Simulation summary

With HSE06, we obtain for a v_P⁰ center in ordered AlP₀.₅As₀.₅ in Pca2₁ (periodic cell with 32 atoms) (remark: doubtful) a theoretical widest gap near the Fermi level of 0.344 eV.

Calculations on a Bi_Sn center in O₈SnZr₃ in P-43m (site fraction 1/4) with LMBJ yield a theoretical widest gap near the Fermi level of 2.191 eV and a theoretical gap between filled and empty levels of 1.015 eV.

With HSE06, we obtain for RbLuO2 in P63/mmc a theoretical widest gap near the Fermi level of 5.197 eV and a theoretical gap between filled and empty levels of 5.197 eV.

With HSE06, we obtain for RuFeP4 in P2/m a theoretical widest gap near the Fermi level of 1.167 eV and a theoretical gap between filled and empty levels of 1.167 eV.

With HSE12s, we obtain for AgAsGa₂Se₂ in I-4m2 a theoretical widest gap near the Fermi level of 0.987 eV and a theoretical gap between filled and empty levels of 0.987 eV.

With HSE06, we obtain for Ag₂CdS₂Se₂Si in C2 a theoretical widest gap near the Fermi level of 1.754 eV and a theoretical gap between filled and empty levels of 1.754 eV.

Calculations on H₆LiNa₂Rh in P-3m1 with HSE06 yield a theoretical widest gap near the Fermi level of 3.977 eV and a theoretical gap between filled and empty levels of 3.977 eV.

With PBEsol, we obtain for Eu substituting for Gd in GdVO4 in I41/amd (1 in 6) a theoretical widest gap near the Fermi level of 2.430 eV and a theoretical gap between filled and empty levels of 0.000 eV.

With r²SCAN, we obtain for a neutral Cs vacancy in CsGeBrI2 in P1 (30-atom cell) a theoretical widest gap near the Fermi level of 0.602 eV and a theoretical gap between filled and empty levels of 0.000 eV.

With BLYP, we obtain for Cs₂PdTe₂ in Pbam a theoretical widest gap near the Fermi level of 1.039 eV and a theoretical gap between filled and empty levels of 1.039 eV.

Calculations on monoclinic wolframite NbO₄Sc with LDA yield a theoretical widest gap near the Fermi level of 3.495 eV and a theoretical gap between filled and empty levels of 3.495 eV. In experiments on it, the band gap is 4.8 eV (monoclinic wolframite-type, powder, UV-vis diffuse reflectance).

Calculations on Ir substituting for Zn in chalcopyrite ZnGeP2 in I-42d (1 in 8) with r²SCAN yield a theoretical widest gap near the Fermi level of 0.556 eV and a theoretical gap between filled and empty levels of 0.000 eV. Measurements on undoped ZnGeP2 (chalcopyrite, I-42d) find a band gap of 2.2 eV (298 K).

Calculations on a Cl_Te center (8-fold site) in PbTe₃Tl₄ in I4/mcm (site fraction 1/12) with rMS-RPBEl yield a theoretical widest gap near the Fermi level of 0.244 eV and a theoretical gap between filled and empty levels of 0.000 eV. As measured, undoped PbTe3Tl4 (tetragonal, I4/mcm) has a band gap of 0.19 eV (single crystal, ellipsometry / UV-vis diffuse reflectance).

With HISS, we obtain for a S_O center (site 2 of 2) in CuGaO₂ in Pna2₁ (site fraction 1/16) a theoretical widest gap near the Fermi level of 2.146 eV and a theoretical gap between filled and empty levels of 2.146 eV. Experiment gives undoped CuGaO2 (Pna21) a band gap of 1.47 eV (powder, diffuse reflectance absorption edge).

With HSE06, we obtain for an As_P center in In₂P₂Sr in R-3m (site fraction 1/14) a theoretical widest gap near the Fermi level of 0.820 eV and a theoretical gap between filled and empty levels of 0.820 eV.

Calculations on a Cr_Se center (site 2 of 2) in 3R-InSe (site fraction 1/14) with LDA (remark: doubtful: the run may have ended in a false, metastable or unconverged electronic or spin state) yield a theoretical widest gap near the Fermi level of 0.328 eV and a theoretical gap between filled and empty levels of 0.000 eV. Measurements on undoped InSe (γ, R3m) find a band gap of 1.29 eV.

With DSH, we obtain for O₈Pb₂TeU in P2₁/c a theoretical widest gap near the Fermi level of 4.936 eV and a theoretical gap between filled and empty levels of 4.936 eV.

Calculations on a neutral Rb vacancy in RbTlO in C2/m (36-atom cell) with r²SCAN yield a theoretical widest gap near the Fermi level of 1.615 eV and a theoretical gap between filled and empty levels of 0.000 eV.

With DD-r2SCANH, we obtain for a Cu_Mg center in Mg₂O₇V₂ in C2/c (site fraction 1/8) a theoretical widest gap near the Fermi level of 5.774 eV, a theoretical gap between filled and empty levels of 5.774 eV, a net spin moment of the cell of 1 μB and a largest spin moment on one atom of 0.830 μB.

Calculations on H substituting for O (3-fold site) in β-B2O3 in Cmc21 (1 in 18) with HSE06 yield a theoretical widest gap near the Fermi level of 4.037 eV, a theoretical gap between filled and empty levels of 2.333 eV, a net spin moment of the cell of 1 μB and a largest spin moment on one atom of 0.092 μB. Measurements on undoped B2O3 (α, hexagonal, P3121) find a band gap of 9.0 eV.

Calculations on a Hg_Zn center (site 4 of 4) in Cd₂SSe₅Zn₄ in Cm (site fraction 1/12) with TPSSh yield a theoretical widest gap near the Fermi level of 1.629 eV and a theoretical gap between filled and empty levels of 1.629 eV.

With r2SCAN+rVV10, we obtain for a Hg_Al center in Al₂InN₄Sc in C2/m (site fraction 1/8) a theoretical widest gap near the Fermi level of 1.876 eV and a theoretical gap between filled and empty levels of 0.000 eV.

Calculations on a Ta_Al center in chalcopyrite AgAlSe₂ (site fraction 1/8) with HSE06 yield a theoretical widest gap near the Fermi level of 1.177 eV, a theoretical gap between filled and empty levels of 0.639 eV, a net spin moment of the cell of 2 μB and a largest spin moment on one atom of 1.315 μB. Measurements on undoped AgAlSe2 (chalcopyrite, I-42d) find a band gap of 2.55 eV.

Calculations on Bi substituting for Sn (site 2 of 3) in SnGeTe2 in C2 (1 in 9) with HSE06 yield a theoretical widest gap near the Fermi level of 0.268 eV and a theoretical gap between filled and empty levels of 0.000 eV.